DFT results

Y2ScRh3 (space group Cmmm)
functional: PET-OMat-S (machine-learned potential)
volume: 19.1 Å^3/atom

orthorhombic Ta$_{3}$WRu$_{2}$ (space group Imma, orthorhombic)
functional: r2SCAN
volume: 16.0 Å^3/atom

Sr2PbB3P3O15 (space group C2)
functional: PBEsol
volume: 11.7 Å^3/atom

monoclinic ordered Zr$_{0.75}$Ti$_{0.25}$O$_{2}$ (space group Pm, monoclinic)
functional: HSE06
volume: 13.7 Å^3/atom

TaMo (space group C2/m)
functional: PBEsol
volume: 16.4 Å^3/atom

tetragonal RuIrO$_{4}$ (space group I4$_{1}$md, tetragonal)
functional: vdW-DF3-opt2
volume: 10.6 Å^3/atom

Nb2W2Mo (space group Fmm2)
functional: PET-OMat-S (machine-learned potential)
volume: 16.9 Å^3/atom

CoAl (space group P213)
functional: PBEsol
volume: 11.7 Å^3/atom

orthorhombic aluminum selenide (Al$_{2}$Se$_{3}$) (space group Imm2, orthorhombic)
functional: HSE06
volume: 25.4 Å^3/atom
experiment: Al2Se3 (Cc): volume = 24.63 Å³/atom (diffraction)

Y3MnAl3Si2 (space group P-62m)
functional: PBEsol
volume: 18.7 Å^3/atom

cubic Hg$_{3}$PbTe$_{4}$ (space group Pm$\bar{3}$m, cubic)
functional: r2SCAN
volume: 30.0 Å^3/atom

Cs2PdHgCl6 (space group I4/mmm)
functional: r2SCAN
volume: 30.2 Å^3/atom
experiment: volume = 30.03 Å³/atom (diffraction)